Formula  Symmetry  Case  Method  Remark  Result  observed
lithium gold oxide Li₃AuO₃  #136  -  r²SCAN  -  modulus of rigidity (G) 35 GPa; modulus of elasticity in tension 93 GPa  -
ScPtZn  Cmcm  -  r²SCAN  -  ρ_calc 9.89 g cm⁻³; energy above the convex hull of competing phases -71 meV per atom; E_coh 4.73 eV atom⁻¹; DOS(EF) 0.45 per eV per atom  -
calcium nickel arsenide Ca₂Ni₁₂As₇  #174  -  r²SCAN  -  Fermi velocity vF 2.14 10⁵ m/s  -
holmium iron carbide Ho₂Fe₁₇C₃  #166  -  r²SCAN  -  modulus of rigidity (G) 82 GPa; modulus of elasticity in tension 210 GPa  -
Fe3CrV4O16  C2  -  r²SCAN+U, with HSE06's ε∞  -  maximum electromechanical coupling coefficient k_t² 0.1 %; largest g33 over all crystal orientations 6.0 mV m/N; largest ratio of the squared effective piezoelectric coefficient e31,f to the absolute permittivity 0.1 GPa; maximum thickness-shear electromechanical coupling coefficient k² 0.1 %  -
Ta2W2O11  R-3m  -  r²SCAN+D4  -  ρ_calc 6.46 g cm⁻³; energy above the convex hull of competing phases 44 meV per atom  -
magnesium beryllium selenide MgBeSe₂  #122  -  r²SCAN  -  bulk modulus K 63 GPa  -
ordered ZnSe₀.₈S₀.₂  #160  -  derived from AMSET without the carriers' screening of phonons (r²SCAN's bands fitted to HSE06's, with spin-orbit coupling), and from the phonons' Boltzmann equation (r²SCAN)  -  maximum p-type thermoelectric figure of merit at 900 K (κL scaled from 300 K) 0.159  -
cesium sodium chromium chloride Cs₂NaCrCl₆  #225  -  HSE06  the magnetic order is undecided  largest atom-resolved magnetic moment 2.77 Bohr magnetons; magnetic polarization J 0.00 T; energy gain of the FM state over the most stable alternative spin configuration -1 meV per magnetic atom  -
barium phosphide BaP₈  #2  (001) surface  r²SCAN  -  surface energy 0.5 J/m2  -
HgZn2Te3  Cc  -  r²SCAN  -  ρ_calc 6.45 g cm⁻³; energy above the convex hull of competing phases 6 meV per atom; E_coh 2.14 eV atom⁻¹  -
monoclinic copper(II) oxide  -  -  r²SCAN+U  -  magnetization M 0.0 μB/atom  -
CuHf4N3  R-3m  -  Meep, on r²SCAN+rVV10  -  WGP ER (λ = 193 nm) 30.3 dB; wire-grid transmission for the passed polarisation at 193 nm 27 %  -
silver magnesium indium selenide AgMgInSe₃  #8  -  r²SCAN+rVV10  -  ρ_calc 4.94 g cm⁻³; energy above the convex hull of competing phases 26 meV per atom; E_coh 3.42 eV atom⁻¹  -
(001) double perovskite NaLaMgWO₆ surface  #12  -  r²SCAN  -  IP 5.7 eV  -
pyrochlore terbium stannate  -  -  r²SCAN  4f moments left out  magnetization M 0.0 μB/atom  net moment 0.4 μB/atom (the net moment of a non-collinear order, at 0.1 K, by neutron diffraction, on a powder)
Cu₂In₂Te₃S  #5  -  r²SCAN+rVV10  -  V/N 27 Å^3/atom  -
vanadium telluride VTe₅  #63  -  r²SCAN+rVV10  -  calculated band gap Eg 0.0 eV  -
orthorhombic lanthanum titanium trioxide  #62  -  r²SCAN  -  modulus of rigidity (G) 73 GPa; modulus of elasticity in tension 191 GPa  -
manganese molybdenum nitride MnMoN₂  #57  (111) surface  r²SCAN  -  surface energy 2.4 J/m2  -
defect chalcopyrite ZnGa2S4  I-4  -  HSE06+D3  -  calculated minimum vertical gap between the valence and conduction bands 3.69 eV; calculated SOC-corrected band gap 3.65 eV; ρ_calc 3.92 g cm⁻³; energy above the convex hull of competing phases -33 meV per atom  density 3.8 g/cm³ (thiogallate)
LiCaBi intermetallic  #62  -  HSE06  -  lattice thermal conductivity along the most conductive direction at 300 K from the Boltzmann transport equation with HSE06 3.40 W/(m K)  -
ordered In₀.₇₅Ga₀.₂₅N  #8  -  r²SCAN, harmonic  -  square root of the one-axis MSD of indium atoms at 298 K calculated with the r²SCAN functional 0.0704 Å  -
dolomite-type BaTi(BO3)2  R-3  -  r²SCAN  -  modulus of rigidity (G) 47 GPa; modulus of elasticity in tension 124 GPa  -
calcite CaCO3  R-3c  -  r²SCAN  -  V/N 12 Å^3/atom  volume 12.22 Å³/atom (diffraction)
erbium nickel germanide Er₂NiGe  #11  -  r²SCAN  -  V/N 21 Å^3/atom  -
niobium chromium carbide Nb₂Cr₂C₃  #12  -  r²SCAN  -  imaginary part of the interband dielectric function averaged over 800–2500 nm 40.6; mean absorption cross section per unit volume of a small sphere in water at wavelengths from 700 to 1350 nm 4.5 μm² per μm³; mean absorption cross section per unit volume of a small sphere in water at wavelengths from 400 to 700 nm 12.3 μm² per μm³  -
hafnium cobalt germanide HfCoGe  #189  -  r²SCAN  -  largest atom-resolved magnetic moment 1.28 Bohr magnetons; magnetic polarization J 0.00 T; Fermi-level spin polarization magnitude 0.00 %; energy gain of the FM state over the most stable alternative spin configuration -67 meV per magnetic atom  -
platinum gallium phosphide Pt₅GaP  #123  (112) surface  r²SCAN  -  work function Φ 5.3 eV  -
NiP (nickel monophosphide)  #61  -  r²SCAN+rVV10, from the optical spectrum  -  free-carrier plasma frequency ωp 2.60 eV  -
K₃Cd₂SbO₆  #12  -  r²SCAN  -  magnetization M 0.0 μB/atom  -
barium ruthenium oxide BaRuO₄  #14  -  r²SCAN with the gap of HSE06, with independent particles  -  imaginary part of the film's refractive index at 248 nm 0.88; Re(ñ) of the film at 248 nm 2.36  -